Task: estimate the DFT-r2SCAN result for tetragonal SnAlMn (No. 107).
Answer: volume per atom 15.2 Å^3/atom

Task: estimate the rev-vdW-DF2 result for SnSi2Ge2 (Cm).
Answer: volume per atom 24.7 Å^3/atom

Task: estimate the HSE06+D3(BJ) result for ZrS3 (P21/m) (+3% uniaxial strain along [010]).
Answer: volume per atom 20.0 Å^3/atom

Q: What does DFT (LDA) give for tetragonal magnesium dicarbide (No. 136) ((001)-plane biaxial strain: -0.5%)?
A: The volume per atom is 12.1 Å^3/atom.

Task: estimate the DFT-PBEsol result for trigonal CuAg$_2$Pt$_3$ (No. 164) ([11$\bar{2}$0] axis strained uniaxially by +2%).
Answer: volume per atom 15.0 Å^3/atom

Task: estimate the DFT-HSE06 result for NbW2C2N (Amm2).
Answer: volume per atom 10.4 Å^3/atom

Q: What does DFT-r2SCAN give for rock salt gallium(III) nitride (No. 225) ((111)-plane biaxial strain: -3%)?
A: The volume per atom is 8.9 Å^3/atom.
Experiment gives unstrained GaN (P63mc) a volume of 11.52 Å³/atom (diffraction).

Task: estimate the r2SCAN+rVV10 result for orthorhombic Cu$_2$Zn$_3$Y (No. 65).
Answer: volume per atom 15.5 Å^3/atom

Q: What does DFT-PBEsol give for Mg4Te3Se (P-43m)?
A: The volume per atom is 31.4 Å^3/atom.

Task: estimate the DFT-r2SCAN result for TaFeRh2 (P4/mmm) (remark: doubtful).
Answer: volume per atom 14.3 Å^3/atom

Task: estimate the PBEsol+D3(BJ) result for CaLi2S2 (P-3m1).
Answer: volume per atom 17.4 Å^3/atom

Task: estimate the DFT-r2SCAN result for cubic Au$_7$Ni (No. 225).
Answer: volume per atom 16.7 Å^3/atom

Q: What does DFT-HSE06 give for trigonal In$_3$Sc$_2$AlN$_6$ (No. 156)?
A: The volume per atom is 11.4 Å^3/atom.

Q: What does rSCAN give for cubic MgNaAs (No. 216)?
A: The volume per atom is 22.9 Å^3/atom.
In experiments on MgNaAs (P4/nmm), the volume is 23.18 Å³/atom (diffraction).

Task: estimate the AM05 result for tetragonal Pt$_5$ZrSb (No. 123).
Answer: volume per atom 17.3 Å^3/atom

Q: What does PET-MAD-S 1.6 (machine-learned potential) give for trigonal Sc$_5$YN$_6$ (No. 164)?
A: The volume per atom is 11.8 Å^3/atom.

Task: estimate the HSE06+D3(BJ) result for monoclinic SbNTe (No. 14) ((001)-plane biaxial strain: +2%).
Answer: volume per atom 33.4 Å^3/atom

Task: estimate the OFR2 result for orthorhombic ruthenium monosilicide (No. 62).
Answer: volume per atom 13.4 Å^3/atom

Q: What does EAM (force field) give for tetragonal AlCuNi$_2$ (No. 123) (remark: doubtful: it relaxed to a cell whose proportions differ from the given one's by over 8%)?
A: The volume per atom is 12.5 Å^3/atom.

Q: What does DFT-r2SCAN give for tetragonal Be$_2$Cd$_3$SeTe$_4$ (No. 119)?
A: The volume per atom is 28.5 Å^3/atom.

Q: What does DFT-PBEsol give for trigonal TaHfN$_2$ (No. 164)?
A: The volume per atom is 11.2 Å^3/atom.

Q: What does DFT-r2SCAN give for tetragonal Ca$_2$HgNBi (No. 123)?
A: The volume per atom is 22.4 Å^3/atom.

Task: estimate the DFT-r2SCAN result for BaPdSiGe2 (I4mm, No. 107) ((100)-plane biaxial strain: +1%).
Answer: volume per atom 21.3 Å^3/atom

Task: estimate the DFT-HSE06 result for LaPtSn2Si (I4mm).
Answer: volume per atom 22.8 Å^3/atom

Q: What does DFT-r2SCAN give for tetragonal CuCs$_5$O$_2$Te (No. 123)?
A: The volume per atom is 37.8 Å^3/atom.

Q: What does DFT (LDA) give for orthorhombic BaSbAs (No. 38) (pressurized to 3 GPa) (remark: doubtful)?
A: The volume per atom is 28.5 Å^3/atom.

Task: estimate the MACE-MPA-0 (machine-learned potential) result for tetragonal Zr$_2$Si$_2$TeSe (No. 99) (remark: doubtful: it relaxed to a cell whose proportions differ from the given one's by over 8%).
Answer: volume per atom 20.0 Å^3/atom

Task: estimate the DFT-PBEsol result for HfTiNi2Ge2 (R3m).
Answer: volume per atom 15.4 Å^3/atom

Task: estimate the GFN1-xTB (tight binding) result for tetragonal cuprous mercuric iodide.
Answer: volume per atom 33.5 Å^3/atom
In the lab, it shows a volume of 32.45 Å³/atom (diffraction).

Task: estimate the DFT-r2SCAN result for fergusonite LaNbO4 (C2/c).
Answer: volume per atom 14.0 Å^3/atom
In the lab, LaNbO4 (C2/c) shows a volume of 13.85 Å³/atom (diffraction).

Task: estimate the WC result for V4LiCuC2 (P-6m2).
Answer: volume per atom 12.1 Å^3/atom

Q: What does SOGGA11 give for tetragonal CuAgPt (No. 107)?
A: The volume per atom is 15.2 Å^3/atom.